Computed values

formula & space group & case & functional & remark & result & experiment \\
\hline
monoclinic ordered Mg$_{0.25}$Cd$_{0.25}$Zn$_{0.5}$Se & #6 & point defect Ga$_{Zn}$ (site 2 of 2), 25% Ga & revPBE & - & calculated widest gap near the Fermi level 0.667 eV; calculated gap between filled and empty levels 0.000 eV & - \\
gamma-Y$_{2}$Si$_{2}$O$_{7}$ & - & point defect Zr$_{Y}$, 12.5% Zr & HSE06@PBE & - & calculated widest gap near the Fermi level 5.441 eV; calculated gap between filled and empty levels 1.347 eV; net spin moment of the cell 1 μB; largest spin moment on one atom 0.570 μB & - \\
Bi$_{2}$Te$_{3}$ & - & isolated sheet & HSE06 hybrid DFT & - & calculated widest gap near the Fermi level 1.472 eV; calculated gap between filled and empty levels 1.472 eV & - \\
PbSi2C3 & Imm2 & - & PBE0@PBE & - & calculated widest gap near the Fermi level 2.123 eV; calculated gap between filled and empty levels 2.123 eV & - \\
orthorhombic ordered Sn$_{0.5}$Ge$_{1.5}$SiN$_{4}$ & #44 & point defect Al$_{Si}$, 1 in 4 & DFT (PBEsol) & - & calculated widest gap near the Fermi level 2.159 eV; calculated gap between filled and empty levels 0.000 eV & - \\
orthorhombic ordered LiGa$_{0.5}$Al$_{0.5}$O$_{2}$ & #20 & - & DFT (PBEsol) & - & calculated widest gap near the Fermi level 3.908 eV; calculated gap between filled and empty levels 3.908 eV & - \\
α-LiSiNO & - & point defect Ag$_{Li}$, 1 in 8 & PBE0@PBE & - & calculated widest gap near the Fermi level 6.025 eV; calculated gap between filled and empty levels 6.025 eV & - \\
wurtzite GaAs & - & - & HSE06 hybrid DFT & - & calculated widest gap near the Fermi level 1.015 eV; calculated gap between filled and empty levels 1.015 eV & GaAs (F-43m): band gap 1.42 eV (300 K, bulk) \\
rhombohedral ordered Na$_{0.5}$Li$_{0.5}$NbO$_{3}$ & #146 & point defect F$_{O}$ (site 1 of 2), 1 in 24 & DFT (PBEsol) & - & calculated widest gap near the Fermi level 3.678 eV; calculated gap between filled and empty levels 0.129 eV & - \\
cubic AlSb & #216 & - & HSE06@PBE & - & calculated widest gap near the Fermi level 1.808 eV; calculated gap between filled and empty levels 1.808 eV & band gap 1.68 eV (27 K) \\
monoclinic Ga$_{2}$AlN$_{3}$ & #8 & point defect S$_{N}$ (site 5 of 6), 16.7% S & DFT (PBE) & - & calculated widest gap near the Fermi level 1.539 eV; calculated gap between filled and empty levels 0.000 eV & Ga2AlN3 (alloy, P63mc): band gap 4.09 eV (film, photoluminescence peak) \\
monoclinic Zr$_{2}$N$_{2}$S & #12 & point defect As$_{S}$, under +2.4% of biaxial strain in the (11-20) plane, 1 in 7 & DFT (PBEsol) & - & calculated widest gap near the Fermi level 0.410 eV; calculated gap between filled and empty levels 0.000 eV & Zr2N2S (P63/mmc): optical gap 2.9 eV (film, nanostructure, 99 nm, ellipsometry) \\
tetragonal TeO$_{2}$ & #96 & point defect P$_{O}$, 1 in 16 & r2SCAN meta-GGA & - & calculated widest gap near the Fermi level 1.025 eV; calculated gap between filled and empty levels 0.356 eV & undoped TeO2 (P41212): band gap 3.58 eV (powder, 295 K, diffuse reflectance) \\
rhombohedral Cu$_{3}$NbSe$_{3}$S & #160 & neutral point defect V$_{S}$, 32-atom cell & PW91 & - & calculated widest gap near the Fermi level 1.176 eV; calculated gap between filled and empty levels 1.176 eV & - \\
trigonal ordered MoS$_{1.5}$Se$_{0.5}$ & #156 & point defect F$_{S}$ (site 2 of 3), 1 in 12 & PBEsol0 & - & calculated widest gap near the Fermi level 0.268 eV; calculated gap between filled and empty levels 0.000 eV; net spin moment of the cell 1 μB; largest spin moment on one atom 0.312 μB & MoS1.5Se0.5 (alloy, P63/mmc): optical gap 1.79 eV (1 layer, photoluminescence) \\
cubic ordered Sn$_{0.125}$Si$_{0.875}$ & #215 & - & optB88-vdW & - & calculated widest gap near the Fermi level 0.270 eV; calculated gap between filled and empty levels 0.270 eV & - \\
orthorhombic ordered Hf$_{0.25}$Zr$_{0.75}$O$_{2}$ & #38 & - & DFT (PBE) & - & calculated widest gap near the Fermi level 4.147 eV; calculated gap between filled and empty levels 4.147 eV & - \\
ZnV2O6 & C2 & neutral O vacancy (site 3 of 3), 36-atom cell & DFT (PBE) & - & calculated widest gap near the Fermi level 1.872 eV; calculated gap between filled and empty levels 0.000 eV & undoped ZnV2O6 (C2/m): band gap 2.09 eV (powder, diffuse reflectance) \\
HfZrO4 & I41/a & N substituting for O, 12.5% N & DFT (PBE) & doubtful & calculated widest gap near the Fermi level 1.673 eV & - \\
Hg4Te3Se & P-43m & - & PBE0 & - & calculated widest gap near the Fermi level 0.950 eV; calculated gap between filled and empty levels 0.950 eV & - \\
rhombohedral InAlS$_{3}$ & #161 & - & r2SCAN meta-GGA & - & calculated widest gap near the Fermi level 2.211 eV; calculated gap between filled and empty levels 2.211 eV & - \\
stishovite (SiO$_{2}$) & - & point defect N$_{O}$, under +1% of biaxial strain in the (001) plane, 3.12% N & DFT (PBEsol) & - & calculated widest gap near the Fermi level 4.383 eV; calculated gap between filled and empty levels 0.721 eV & undoped SiO2 (P42/mnm): optical gap 8.75 eV (single crystal, 290 K, optical absorption threshold) \\
monoclinic ordered Cd$_{0.2}$Hg$_{0.2}$Zn$_{0.6}$S & #8 & - & DFT (PBEsol) & - & calculated widest gap near the Fermi level 0.791 eV; calculated gap between filled and empty levels 0.791 eV & - \\
Sn4SSe7 & Pm & neutral S-on-Sn antisite (site 3 of 4), 24-atom cell & HSE06@PBE & - & calculated widest gap near the Fermi level 1.268 eV; calculated gap between filled and empty levels 1.268 eV & - \\